Simulation summary

Task: estimate the r²SCAN+SOC result for the (11-20) SrMgZn2Ge2 surface [P-3m1, #164] (8.6 Å slab).
Answer: electron affinity 3.23 eV

Task: estimate the HSE06 result for the (100) Cs2HgClBr3 surface [Immm, #71] (13.6 Å slab).
Answer: electron affinity 3.79 eV

Q: What does LDA give for the (11-20) MgHgZn2S4 surface [R3m, #160] (3.9 Å slab)?
A: The electron affinity is 3.55 eV.

Q: What does rev-vdW-DF2 give for a two-dimensional crystal of orthorhombic germanium monosulfide (2-layer stack)?
A: The electron affinity is 3.68 eV.
Experiment gives GeS (Pnma) an electron affinity of 4.11 eV (photoemission ionisation energy minus band gap).

Q: What does HSE06 give for the (010) Cu3Nb2O8 surface [P-1, #2] (9.6 Å slab) (remark: not the ground state; doubtful)?
A: The electron affinity is 2.19 eV.

Q: What does r²SCAN+D4 give for the (11-20) BaBi2O6 surface [P-31m, #162] (5.6 Å slab)?
A: The electron affinity is 5.82 eV.

Q: What does HSE06 give for the (001) surface plane of InTaO4 (indium tantalate) [C2/m, #12] (19.9 Å slab)?
A: The electron affinity is 5.28 eV.

Task: estimate the PBEsol result for the (100) surface of CaInO2Cl [C2/m] (10.8 Å film).
Answer: electron affinity 4.42 eV

Q: What does HSE06 give for the (010) Cs2AgVS4 surface [Fddd, #70] (7.0 Å slab)?
A: The electron affinity is 2.51 eV.

Task: estimate the LDA result for the (001) Ge2Si3 surface [C2/c, #15] (H-terminated 9.3 Å slab).
Answer: electron affinity 3.58 eV

Task: estimate the TM result for a sheet of In2SSe2 [C2/m] (1 layer).
Answer: electron affinity 4.40 eV

Task: estimate the HSE06+D3(BJ) result for a sheet of Bi4Sb2SeTe8 [Cm] (2 layers) (remark: doubtful).
Answer: electron affinity 4.51 eV

Q: What does r²SCAN+D4 give for the (11-20) CdInPSe surface [R3m, #160] (4.2 Å slab)?
A: The electron affinity is 3.57 eV.

Task: estimate the PBEsol result for the (010) CdZn2Se3 surface [Cc, #9] (18.4 Å slab).
Answer: electron affinity 4.34 eV

Task: estimate the WC result for the (001) CsAlSe2 surface [C2/c, #15] (11.1 Å slab).
Answer: electron affinity 2.49 eV

Q: What does HSEsol give for the (110) surface of BaCaZnAs2 [Cmc21] (8.4 Å film)?
A: The electron affinity is 1.67 eV.

Q: What does HSE06 give for the (010) YAlN2 surface [Pna2_1, #33] (3.5 Å slab)?
A: The electron affinity is 1.62 eV.

Task: estimate the MS-B86bl result for a sheet of Ti2TeSe6 [C2/m] (3 layers).
Answer: electron affinity 5.01 eV

Task: estimate the r2SCAN result for the (100) Ge5Si surface [C2/m, #12] (H-terminated 11.9 Å slab).
Answer: electron affinity 3.30 eV

Q: What does PBEsol give for the (001) SrPtH4 surface [Immm, #71] (14.0 Å slab)?
A: The electron affinity is 4.22 eV.

Task: estimate the vdW-DF-cx result for the (110) surface of MgCdTe2 [Pmn21] (11.9 Å film).
Answer: electron affinity 3.87 eV

Q: What does HSE12 give for a sheet of SnWMoS6 (remark: doubtful: the k-mesh, or the interpolation on it, may be too coarse)?
A: The electron affinity is 5.19 eV.

Task: estimate the HSE06 result for the (100) RbKSb2S4 surface [C2, #5] (19.0 Å slab).
Answer: electron affinity 2.76 eV

Q: What does HSE06 give for the (11-20) InAlAsSb surface [P3m1, #156] (8.6 Å slab)?
A: The electron affinity is 3.65 eV.